Simulation summary

formula & symmetry & case & functional & result & observed \\
\hline
SnCuO₂ & P4mm, tetragonal & - & PBE+D3(BJ) & lattice constant a 3.830 Å; density 5.718 g/cm³; mean distance to the nearest neighbour 2.025 Å; shortest distance from O to its first shell of neighbours 1.947 Å; longest distance from O to its first shell of neighbours 1.947 Å & - \\
SiSn & Imm2, orthorhombic & - & PBEsol & lattice constant a 4.218 Å; lattice constant b 4.248 Å; lattice constant c 29.96 Å; density 4.541 g/cm³; mean distance to the nearest neighbour 2.560 Å & - \\
ScInN2 & P3m1 & - & PBE & lattice constant a 3.277 Å; lattice constant c 15.85 Å; density 6.347 g/cm³; mean distance to the nearest neighbour 2.291 Å & - \\
Al₉Ni₆Gd₂Er & P6/mmm, hexagonal & - & PBE+U & lattice constant a 9.032 Å; lattice constant c 4.074 Å & - \\
Sr6Ru2ZnO12 & C2/m & +2.25% biaxial strain in the (001) plane & PBE & lattice constant a 17.05 Å; lattice constant b 5.677 Å; lattice constant c 6.899 Å; density 5.375 g/cm³; mean distance to the nearest neighbour 2.110 Å; shortest distance from Zn to its first shell of neighbours 2.044 Å & - \\
Hf3Ni2Si3 & Cmcm & - & PBE & lattice constant a 3.846 Å; lattice constant b 9.860 Å; lattice constant c 12.92 Å; density 9.991 g/cm³; mean distance to the nearest neighbour 2.458 Å & a = 3.831, b = 9.862, c = 13.003 Å (diffraction, on the paper's own axes), density 9.97 g/cm³ (orthorhombic, X-ray density, X-ray diffraction) \\
Fe6CdGe6 & Cmcm & - & PBE & lattice constant a 8.114 Å; lattice constant b 17.67 Å; lattice constant c 5.097 Å & - \\
NiPtO₄ & C2/m, monoclinic & -3% isotropic strain within the (100) plane & PBE+D3(BJ) & lattice constant a 9.114 Å; lattice constant b 2.907 Å; lattice constant c 5.013 Å; density 8.113 g/cm³; mean distance to the nearest neighbour 1.903 Å; shortest distance from O to its first shell of neighbours 1.872 Å & - \\
NbTiO₄ & I-4m2, tetragonal & - & PBEsol & lattice constant a 3.903 Å; lattice constant c 9.555 Å; density 4.672 g/cm³; mean distance to the nearest neighbour 1.988 Å & - \\
Mo₂WNbSe₈ & Pmm2, orthorhombic & +1.6% isotropic strain within the (010) plane & PBE+D3(BJ) & lattice constant a 3.370 Å; lattice constant b 12.54 Å; lattice constant c 5.838 Å; density 7.408 g/cm³; mean distance to the nearest neighbour 2.549 Å; shortest distance from Mo to its first shell of neighbours 2.546 Å & - \\
InAlMgO4 & R3m & - & PBE & lattice constant a 3.316 Å; lattice constant c 25.41 Å; density 4.738 g/cm³; mean distance to the nearest neighbour 1.961 Å; shortest distance from In to its first shell of neighbours 2.201 Å; longest distance from In to its first shell of neighbours 2.218 Å & - \\
Co₂Pt₂GeSi₃ & Pm, monoclinic & +2.4% isotropic strain within the (001) plane & PBEsol & lattice constant a 5.417 Å; lattice constant b 3.530 Å; lattice constant c 5.790 Å; density 9.974 g/cm³; mean distance to the nearest neighbour 2.361 Å; shortest distance from Co to its first shell of neighbours 2.334 Å & - \\
Ti₅PbBa₄O₁₅ & P4/mmm, tetragonal & - & r²SCAN & lattice constant a 3.987 Å; lattice constant c 19.92 Å; density 6.480 g/cm³; mean distance to the nearest neighbour 2.153 Å; shortest distance from Ti to its first shell of neighbours 1.948 Å; longest distance from Ti to its first shell of neighbours 2.006 Å & - \\
ZnTe & P6₃mc, hexagonal & under uniaxial strain of -0.5% in the [0001] direction & PBEsol & lattice constant a 4.280 Å; lattice constant c 13.95 Å; density 5.793 g/cm³; mean distance to the nearest neighbour 2.615 Å; shortest distance from Zn to its first shell of neighbours 2.611 Å; longest distance from Zn to its first shell of neighbours 2.624 Å & unstrained ZnTe (F-43m): density 5.65 g/cm³ \\
La2NiZnS6 & R-3 & +1% biaxial strain in the (0001) plane & PBE & lattice constant a 6.987 Å; lattice constant c 14.31 Å; density 4.893 g/cm³; mean distance to the nearest neighbour 2.460 Å; shortest distance from Ni to its first shell of neighbours 2.331 Å; longest distance from Ni to its first shell of neighbours 2.331 Å & - \\
CdI2-type HfSe₂ & - & +1% isotropic strain within the (0001) plane & PBE+D3(BJ) & lattice constant a 3.753 Å; lattice constant c 6.042 Å; density 7.580 g/cm³; mean distance to the nearest neighbour 2.677 Å; shortest distance from Hf to its first shell of neighbours 2.677 Å; longest distance from Hf to its first shell of neighbours 2.677 Å & unstrained HfSe2 (P-3m1): a = 3.75, c = 6.16 Å (X-ray diffraction), density 7.46 g/cm³ \\